Computed values

crystal & symmetry & system & functional & remark & result & expt. \\
\hline
AgCu2Al2 & P4/mbm & - & EAM (force field) & - & mean atomic volume 15.5 Å³ per atom & - \\
1T-TaS$_{2}$ & P$\bar{3}$m1 & ultrathin sheet, 5-layer & rVV10 & - & workfunction 5.15 eV & TaS2 (P-3m1): work function = 5.2 eV \\
Cu1 Ni5 & P$\bar{6}$m2 & (11$\bar{2}$0) surface, 3.7 Å thin film & r²SCAN & - & net magnetic moment μ 0.67 Bohr magnetons per atom & - \\
As1 Rh1 Te1 & P2$_{1}$3 & (001) surface, 6.2 Å thin film & LDA & doubtful: it includes the strain energy of another functional's geometry & surface energy γ 1.06 J/m² & - \\
ordered Hg$_{0.4}$Cd$_{0.6}$S$_{0.6}$Te$_{0.4}$ & Cm & - & HSE & - & theoretical VBM–CBM gap 0.00 eV & - \\
Pd1 Se4 Sn1 & C2/m & ultrathin sheet, 1-layer & r²SCAN & doubtful: it includes the strain energy of another functional's geometry & ΔH$_{f}$ -0.34 eV atom⁻¹ & - \\
Mn2Fe2Co3Ni9 & Pmm2 & - & GGA-PBEsol & - & compression modulus 212 GPa & - \\
As2SSe2 & C2/m & Cd substituting for As (6-fold site), 1 in 12 & optB88-vdW & doubtful: it includes the strain energy of another functional's geometry & substitution energy E$_{sub}$ -0.41 eV & - \\
Cd4Hg3Se2Te5 & P1 & neutral Cd vacancy (site 4 of 4), 28-atom cell & r²SCAN & - & average outward displacement of the defect's nearest neighbors -0.280 angstrom; maximum host-atom displacement 0.331 angstrom & - \\
Hf1 Mg1 Zn1 & P4/nmm & (100) surface, 9.6 Å thin film & rev-vdW-DF2 & doubtful: it includes the strain energy of another functional's geometry & surface energy γ 1.43 J/m² & - \\
As4 La5 P2 Y1 & C2/m & - & PET-OMat-S (machine-learned potential) & - & polycrystalline shear modulus in the Voigt-Reuss-Hill approximation 38.71 GPa; Young's modulus (Voigt–Reuss–Hill average) 97.46 GPa; highest zone-center phonon frequency of the computed cell 238.3 cm-1; excess enthalpy over a mechanical mixture of Immm La$_{3}$PAs$_{2}$ and Immm Y$_{3}$PAs$_{2}$ 11.33 meV per atom; Voigt-Reuss-Hill Poisson ratio ν$_{VRH}$ 0.259; polycrystalline longitudinal sound velocity 4.603 km/s & - \\
ordered TiIn$_{0.8}$Al$_{0.2}$ & P4/mmm & - & SevenNet-l3i5 (machine-learned potential) & - & minimum optical phonon frequency ω$_{min}$ at the Γ point (imaginary modes negative) 40.82 cm-1 & - \\